First-principles data

Calculations on Pd2NiGa [#123] with WC yield a volume per atom of 13.4 Å^3/atom. With hybrid DFT (HSE06), we obtain for TiSiO4 [#65] a calculated lowest direct bandgap of 2.674 eV. With DFT (PBEsol), we obtain for Sc3RuCoGa4 [P-6] (-0.8% biaxial strain in the (0001) plane) an electronic DOS in a window of about ±0.2 eV centered on the Fermi energy of 0.596 states/eV per atom, an elastic strain energy of 1.294 meV atom⁻¹ and a direction-averaged in-plane stress σip (positive for tension) of -1.483 GPa. Calculations on Cs2HfCl4Br2 [C2/m] with TASK yield a calculated energy gap of 4.96 eV. With PET-OMat-S (machine-learned potential), we obtain for SrPd2AsP3 [#44] (under biaxial strain of +1.6% in the (010) plane) an elastic strain energy of 4.270 meV atom⁻¹ and a direction-averaged in-plane stress σip (positive for tension) of 2.013 GPa. Calculations on NaAgO2 [#47] with DFT (PBEsol) (remark: doubtful: the gap is so narrow that the bands may be inverted) yield a hole eff. mass (directional harmonic avg.) of 1.854 m_0. With SevenNet-0 (machine-learned potential), we obtain for In2AlAs3 [Cm] a bulk modulus K of 49 GPa. Calculations on In2B6N5P3 [#156] with MACE-MPA-0 (machine-learned potential) (remark: without LO-TO splitting) yield a highest optical phonon frequency at Γ of 962 cm^-1. Calculations on CS2 [#136] with MS2 (remark: doubtful) yield a hole eff. mass (directional harmonic avg.) of 1.231 m_0. With DFT (r2SCAN), we obtain for RhCu3 [#139] (+1.2% shear deformation between [100] and [001]) a calculated energy gap of 0.00 eV. Calculations on Ga6AlSb6As [R3m] (at 2 GPa) with TASK yield a calculated energy gap of 0.18 eV. Calculations on HfTaMn2 [#225] with DFT (r2SCAN) yield an electronic DOS in a window of about ±0.4 eV centered on the Fermi energy of 0.731 states/eV per atom, a spin polarization P close to the Fermi level of -44.89 % and a largest on-site spin moment of 0.480 μB. Calculations on TaNi7 [P-6m2] with PBEsol+SOC yield an electronic DOS in a window of about ±0.2 eV centered on the Fermi energy of 1.377 states/eV per atom. Calculations on PdNi5 [#189] with EAM (force field) yield a volume per atom of 11.7 Å^3/atom. Calculations on MnCoAl [#107] with DFT (PBEsol) yield a longitudinal sound speed in the polycrystalline material of 6.386 km s⁻¹, a transverse sound velocity vt of the polycrystalline aggregate of 3.615 km s⁻¹ and a Debye temperature derived from elastic moduli of 528.8 K. With PET-OMat-S (machine-learned potential), we obtain for B2Al2NP3 [P3m1] a volume per atom of 13.6 Å^3/atom. With EAM (force field), we obtain for CoNi4Al5 [#156] (under biaxial strain of -1.2% in the (0001) plane) (remark: doubtful: it relaxed to a cell whose proportions differ from the given one's by over 8%) a volume per atom of 13.4 Å^3/atom. Calculations on PdS2Br6 [#2] (external pressure of 2 GPa) with r2SCAN+rVV10 (remark: doubtful) yield a hole eff. mass (directional harmonic avg.) of 0.678 m_0. Calculations on TlNiScF6 [#149] with DFT (r2SCAN) yield a magnetic moment per atom of 0.22 μB/atom. With hybrid DFT (HSE06), we obtain for CdHg2ZnTe4 [I-4] (+1.6% biaxial strain in the (001) plane, other dimensions held) a calculated lowest direct bandgap of 0.676 eV, an elastic strain energy of 4.377 meV atom⁻¹ and a direction-averaged in-plane stress σip (positive for tension) of 1.347 GPa. With DFT-LDA, we obtain for ZrAl5C4 [#156] a calculated energy gap of 0.00 eV. With TM, we obtain for Ge2Si2C [#44] an electronic DOS in a window of about ±0.2 eV centered on the Fermi energy of 0.095 states/eV per atom. In the lab, unstrained InNbO4 (P2/c) shows a volume of 11.96 Å³/atom (diffraction). With DFT (r2SCAN), we obtain for wolframite InNbO4 (under biaxial strain of -2% in the (001) plane) a volume per atom of 11.9 Å^3/atom. With DD-r2SCANH, we obtain for TeSe3O8 [#6] (+2% strain along [010], no Poisson relaxation) a calculated lowest direct bandgap of 5.703 eV and a median ħω of optical transitions of 9.075 eV. Calculations on TiNb3S8 [P-3m1] (-3% biaxial strain in the (0001) plane) with rev-vdW-DF2 yield a volume per atom of 18.0 Å^3/atom. With DFT (PBEsol), we obtain for Ba4Mg4AsP3O2 [#38] (under biaxial strain of -3% in the (010) plane) a volume per atom of 20.9 Å^3/atom. With PET-OMat-S (machine-learned potential), we obtain for Pb4CdSnS6 [#10] a volume per atom of 25.7 Å^3/atom. With DFT-LDA, we obtain for Hf3S2SeTe3 [#146] (remark: doubtful: it includes the strain energy of another functional's geometry) a ΔEf of -1.18 eV per atom. Calculations on Y2Cu2Se [#187] (cell parameters taken from Y2Cu2Te) with OFR2 yield a calculated energy gap of 0.00 eV. With hybrid DFT (HSE06), we obtain for Ti3Ir2NiIn2Si [#38] (55% unlike-species pairs, Pm ordering) (remark: doubtful: it includes the strain energy of another functional's geometry) an energy relative to the Amm2 ordering of 20.33 meV atom⁻¹. With DFT (PBEsol), we obtain for Ca2NiO4 [#139] (FM ordering) a ΔEf of -2.08 eV per atom. With PET-OMAD-S (machine-learned potential), we obtain for AgCdHgBSe4 [#82] a volume per atom of 23.3 Å^3/atom.